Simulation summary

At the DFT (r2SCAN) level, Ca₃O(CO₄) in Pnma shows a theoretical band gap Eg of 5.5 eV. At the hybrid DFT (HSE06) level, TiSn₂₇O₄₂ in R3 shows a theoretical band gap Eg of 3.0 eV. According to r²SCAN+rVV10, Se₂S₇ in P3₁21 has a theoretical band gap Eg of 2.0 eV. According to hybrid DFT (HSE06), Rb2NbO3 in C2/m has a theoretical band gap Eg of 1.8 eV. At the hybrid DFT (HSE06) level, NaSi₆N₄ in Cc shows a theoretical band gap Eg of 1.6 eV. At the DFT (r2SCAN) level, TiTlB in Cmcm shows a theoretical band gap Eg of 0.0 eV. According to hybrid DFT (HSE06), Al₂ZrO₅ in Cmcm has a theoretical band gap Eg of 6.5 eV. According to DFT (r2SCAN), ordered In₁.₅Ga₀.₅O₃ in R3 has a theoretical band gap Eg of 2.0 eV. In the lab, CaTa2O6 (phase not stated) shows a band gap of 4.0 eV. According to hybrid DFT (HSE06), rynersonite (calcium metatantalate) has a theoretical band gap Eg of 5.1 eV. According to DFT (r2SCAN), Sc₂Hf₃ in Cmcm has a theoretical band gap Eg of 0.0 eV. According to DFT (r2SCAN), BaPb₆Cu₂S₈ in P4₃32 has a theoretical band gap Eg of 1.2 eV. In the lab, NaVO3 (C2/c) shows a band gap of 3.1 eV (powder, 295 K, diffuse reflectance). At the r²SCAN+U level, NaVO₃ (sodium metavanadate) in R3m shows a theoretical band gap Eg of 2.2 eV. At the DFT (r2SCAN) level, Bi₂NiO₄ in P4/ncc shows a theoretical band gap Eg of 0.2 eV. At the r²SCAN+rVV10 level, CsSn7Se14 in R-3 shows a theoretical band gap Eg of 0.0 eV. At the DFT (r2SCAN) level, BaLaCuS₃ in Pnma (spin-restricted) shows a theoretical band gap Eg of 1.3 eV. At the hybrid DFT (HSE06) level, Ba3Y2Ge3O12 in Ia-3d shows a theoretical band gap Eg of 4.5 eV.